Task: estimate the r²SCAN result for Hf3N2 (R-3m) (at the lattice parameters of Ti3N2).
Answer: phonon-limited basal-plane resistivity at 300 K 47.71 uOhm cm, ρ_c (phonon-limited, 300 K) 23.95 uOhm cm, λ_e-ph 0.595 and mean free path of electrons at 300 K 6.640 nm

Q: What does r²SCAN give for Nb4InGeN2 (P-6m2)?
A: The phonon-limited basal-plane resistivity at 300 K is 34.38 uOhm cm, the ρ_c (phonon-limited, 300 K) is 158.2 uOhm cm, the λ_e-ph is 0.902 and the mean free path of electrons at 300 K is 3.145 nm.

Task: estimate the r²SCAN result for Ag2CuAl (P4mm).
Answer: phonon-limited basal-plane resistivity at 300 K 5.369 uOhm cm, ρ_c (phonon-limited, 300 K) 6.319 uOhm cm, λ_e-ph 0.274 and mean free path of electrons at 300 K 18.71 nm

Q: What does r²SCAN give for Ru2Cu (R32)?
A: The phonon-limited basal-plane resistivity at 300 K is 89.62 uOhm cm, the ρ_c (phonon-limited, 300 K) is 111.7 uOhm cm, the λ_e-ph is 0.869 and the mean free path of electrons at 300 K is 1.573 nm.

Q: What does GGA-PBEsol give for CoPdSn2 (P-3m1) (on the lattice of CoCuSn2)?
A: The phonon-limited basal-plane resistivity at 300 K is 6.078 uOhm cm, the ρ_c (phonon-limited, 300 K) is 19.95 uOhm cm, the λ_e-ph is 0.260 and the mean free path of electrons at 300 K is 11.80 nm.

Task: estimate the r²SCAN result for MoRh6Al (P4/mmm).
Answer: phonon-limited basal-plane resistivity at 300 K 13.22 uOhm cm, ρ_c (phonon-limited, 300 K) 15.64 uOhm cm, λ_e-ph 0.354 and mean free path of electrons at 300 K 7.253 nm

Q: What does r²SCAN give for Mg3Y3AuSi2 (P-62m) (remark: doubtful)?
A: The phonon-limited basal-plane resistivity at 300 K is 122.1 uOhm cm, the ρ_c (phonon-limited, 300 K) is 26.15 uOhm cm, the λ_e-ph is 0.173 and the mean free path of electrons at 300 K is 10.99 nm.

Q: What does r²SCAN give for TaNbAl (I4mm)?
A: The phonon-limited basal-plane resistivity at 300 K is 58.70 uOhm cm, the ρ_c (phonon-limited, 300 K) is 66.00 uOhm cm, the λ_e-ph is 0.788 and the mean free path of electrons at 300 K is 1.933 nm.

Q: What does GGA-PBEsol give for Mg5Si (P-62m) (remark: doubtful: two programs disagree under PBEsol)?
A: The phonon-limited basal-plane resistivity at 300 K is 16.03 uOhm cm, the ρ_c (phonon-limited, 300 K) is 14.27 uOhm cm and the λ_e-ph is 0.505.

Q: What does r²SCAN give for YGa2Si2 (P-3m1)?
A: The phonon-limited basal-plane resistivity at 300 K is 14.35 uOhm cm, the ρ_c (phonon-limited, 300 K) is 33.23 uOhm cm, the λ_e-ph is 0.327 and the mean free path of electrons at 300 K is 11.73 nm.

Q: What does r²SCAN give for BaScSn (P4/nmm)?
A: The phonon-limited basal-plane resistivity at 300 K is 83.90 uOhm cm, the ρ_c (phonon-limited, 300 K) is 68.44 uOhm cm, the λ_e-ph is 0.349 and the mean free path of electrons at 300 K is 3.334 nm.

Q: What does r²SCAN give for ScHf3C2S2 (P3m1)?
A: The phonon-limited basal-plane resistivity at 300 K is 26.04 uOhm cm, the ρ_c (phonon-limited, 300 K) is 96.48 uOhm cm, the λ_e-ph is 0.369 and the mean free path of electrons at 300 K is 6.360 nm.

Q: What does GGA-PBEsol give for Nb2PtAu (P4/mmm) (on the lattice of Nb2PtNi)?
A: The phonon-limited basal-plane resistivity at 300 K is 8.001 uOhm cm, the ρ_c (phonon-limited, 300 K) is 10.99 uOhm cm, the λ_e-ph is 0.350 and the mean free path of electrons at 300 K is 10.10 nm.

Task: estimate the GGA-PBEsol result for Ti4AuC2S (P-6m2) (at the lattice parameters of V4AuC2S).
Answer: phonon-limited basal-plane resistivity at 300 K 45.28 uOhm cm, ρ_c (phonon-limited, 300 K) 41.72 uOhm cm, λ_e-ph 0.619 and mean free path of electrons at 300 K 4.019 nm

Q: What does GGA-PBEsol give for ZnCu5 (P4/mmm)?
A: The phonon-limited basal-plane resistivity at 300 K is 2.619 uOhm cm, the ρ_c (phonon-limited, 300 K) is 2.639 uOhm cm, the λ_e-ph is 0.158 and the mean free path of electrons at 300 K is 30.09 nm.

Measurements on Pt2Si (I4/mmm) find a resistivity of 35.2 μΩ cm (film, 295 K, four-point probe).
Task: estimate the r²SCAN result for Pt2Si (I4/mmm).
Answer: phonon-limited basal-plane resistivity at 300 K 4.696 uOhm cm, ρ_c (phonon-limited, 300 K) 3.424 uOhm cm, λ_e-ph 0.265 and mean free path of electrons at 300 K 35.84 nm

Q: What does GGA-PBEsol give for WV2C2Si (P63/mmc) (on the lattice of WTi2C2Si) (remark: doubtful)?
A: The phonon-limited basal-plane resistivity at 300 K is 56.42 uOhm cm, the ρ_c (phonon-limited, 300 K) is 106.6 uOhm cm, the λ_e-ph is 1.085 and the mean free path of electrons at 300 K is 1.460 nm.

Q: What does GGA-PBEsol give for NbPdAl (P63/mmc) (on the lattice of NbPdGa)?
A: The phonon-limited basal-plane resistivity at 300 K is 65.56 uOhm cm, the ρ_c (phonon-limited, 300 K) is 21.73 uOhm cm, the λ_e-ph is 0.761 and the mean free path of electrons at 300 K is 2.691 nm.

Task: estimate the r²SCAN result for CaAlSi (P4/nmm).
Answer: phonon-limited basal-plane resistivity at 300 K 21.80 uOhm cm, ρ_c (phonon-limited, 300 K) 47.88 uOhm cm, λ_e-ph 0.484 and mean free path of electrons at 300 K 5.740 nm

Q: What does r²SCAN give for V3MoN4 (P-6m2)?
A: The phonon-limited basal-plane resistivity at 300 K is 11.97 uOhm cm, the ρ_c (phonon-limited, 300 K) is 8.744 uOhm cm, the λ_e-ph is 0.133 and the mean free path of electrons at 300 K is 16.70 nm.

Q: What does r²SCAN give for Y2LuInO (P4/mmm)?
A: The phonon-limited basal-plane resistivity at 300 K is 41.83 uOhm cm, the ρ_c (phonon-limited, 300 K) is 43.28 uOhm cm and the mean free path of electrons at 300 K is 4.045 nm.

Task: estimate the r²SCAN result for IrRh2Zn (I-4m2).
Answer: phonon-limited basal-plane resistivity at 300 K 10.12 uOhm cm, ρ_c (phonon-limited, 300 K) 22.41 uOhm cm, λ_e-ph 0.245 and mean free path of electrons at 300 K 9.267 nm

Q: What does GGA-PBEsol give for Ta2CoAl3 (R-3m) (at 2.5 GPa)?
A: The phonon-limited basal-plane resistivity at 300 K is 37.60 uOhm cm, the ρ_c (phonon-limited, 300 K) is 30.60 uOhm cm, the λ_e-ph is 0.369 and the mean free path of electrons at 300 K is 3.960 nm.

Task: estimate the r²SCAN result for IrPtSn4 (P4/mmm).
Answer: phonon-limited basal-plane resistivity at 300 K 9.613 uOhm cm, ρ_c (phonon-limited, 300 K) 11.30 uOhm cm, λ_e-ph 0.239 and mean free path of electrons at 300 K 20.38 nm

Q: What does GGA-PBEsol give for trigonal BaSi2 (-0.75% (0001) biaxial strain)?
A: The phonon-limited basal-plane resistivity at 300 K is 22.38 uOhm cm, the ρ_c (phonon-limited, 300 K) is 39.53 uOhm cm, the λ_e-ph is 0.397 and the mean free path of electrons at 300 K is 8.267 nm.

When unstrained CoSi2 (Fm-3m) is measured, the resistivity is 17.25 μΩ cm and the resistivity is 15 μΩ cm (single crystal, 298 K, high residual resistivity from defects).
Q: What does GGA-PBEsol give for fluorite-type CoSi2 (Fm-3m) (-3% [111] uniaxial strain, lateral dimensions fixed)?
A: The phonon-limited basal-plane resistivity at 300 K is 8.630 uOhm cm, the ρ_c (phonon-limited, 300 K) is 8.496 uOhm cm, the λ_e-ph is 0.375 and the mean free path of electrons at 300 K is 11.29 nm.

Q: What does r²SCAN give for CaMgZn (I4mm) (at the lattice parameters of CaMgCu)?
A: The phonon-limited basal-plane resistivity at 300 K is 14.72 uOhm cm, the ρ_c (phonon-limited, 300 K) is 12.23 uOhm cm, the λ_e-ph is 0.376 and the mean free path of electrons at 300 K is 9.616 nm.

Task: estimate the r²SCAN result for HfPdAgSi2 (I-4m2) (on the lattice of HfPdCuSi2).
Answer: phonon-limited basal-plane resistivity at 300 K 19.05 uOhm cm, ρ_c (phonon-limited, 300 K) 15.49 uOhm cm, λ_e-ph 0.345 and mean free path of electrons at 300 K 8.931 nm

Q: What does r²SCAN give for WTaPd4 (P4/mmm)?
A: The phonon-limited basal-plane resistivity at 300 K is 12.71 uOhm cm, the ρ_c (phonon-limited, 300 K) is 22.64 uOhm cm, the λ_e-ph is 0.534 and the mean free path of electrons at 300 K is 7.242 nm.

Q: What does GGA-PBEsol give for GeCu3 (P6_3/mmc)?
A: The phonon-limited basal-plane resistivity at 300 K is 7.935 uOhm cm, the ρ_c (phonon-limited, 300 K) is 6.714 uOhm cm, the λ_e-ph is 0.292 and the mean free path of electrons at 300 K is 13.08 nm.

Task: estimate the r²SCAN result for LaTi2Si2N (I4/mmm).
Answer: phonon-limited basal-plane resistivity at 300 K 113.5 uOhm cm, ρ_c (phonon-limited, 300 K) 94.48 uOhm cm, λ_e-ph 0.853 and mean free path of electrons at 300 K 1.641 nm

Task: estimate the r²SCAN result for TaTiW6 (P4/mmm).
Answer: phonon-limited basal-plane resistivity at 300 K 5.594 uOhm cm, ρ_c (phonon-limited, 300 K) 5.499 uOhm cm, λ_e-ph 0.223 and mean free path of electrons at 300 K 16.95 nm